Simulation summary

formula; symmetry; system; measured; theory; remark; result
Sr2HfTiO6; Amm2; -1% uniaxial strain parallel to [010]; -; SevenNet-0 (machine-learned potential); -; mean atomic volume 13 Å³ per atom
TaTiSiGe; Pm; -; -; DFT-PBEsol; -; average Ta-site bond length (7 nearest neighbors) 2.657 Å
GeSb2Te4; I-4m2; -; GeSb2Te4 (layered tetradymite-like, R-3m): formation enthalpy -79.14 kJ/mol, or -0.1172 eV/atom (298 K, silver-saturated, extrapolated from 455-505 K, EMF of galvanic cells); DFT-PBE; -; formation enthalpy 0.0 eV atom⁻¹
Ba2CoMoO6; Fm-3m; under 4.5 GPa; Ba2CoMoO6 (Fm-3m) at ambient pressure: ordered moment 2 μB (for Co, 4 K, neutron diffraction); LAK; -; "electronic DOS in a window of about ±0.2 eV centered on the Fermi energy 0.457 states/eV per atom; spin polarization near the Fermi level -100 %; largest local spin magnetic moment μ_spin 2.764 μ_B"
PbSnSTe; R3m; under 0.5 GPa; -; DFT-PBEsol; doubtful: the gap is so narrow that the bands may be crossed or inverted; calculated E_gap 0.1 eV
Ti6AlSiC4; P-6m2; -; -; DFT (LDA); doubtful: it includes the strain energy of another functional's geometry; formation enthalpy -0.9 eV atom⁻¹
Ga4AlN5; R3m; +1.12% shear strain between [1-100] and [0001]; -; DFT-PBEsol; -; "nearest-neighbor distance averaged over all atoms 1.927 Å; shortest Al–neighbor distance in the first coordination shell 1.889 Å; longest Al bond length in the first coordination shell 1.922 Å"
Pt4Pd3NiSi8; Pm; -; -; MACE-MPA-0 (machine-learned potential); without LO-TO splitting; top zone-centre optical mode 374 cm-1